DFT results

At the DFT (PBEsol) level, Ba2ZrTiO6 [P4/mmm] (+3% biaxial strain in the (100) plane) shows an effective mass of electrons of 0.63 mₑ. According to DFT (PBEsol), elemental gallium [#229] has a volume per atom of 18 A^3/atom. In the lab, Ga (Cmcm) shows a volume of 18.68 Å³/atom (257 K, diffraction).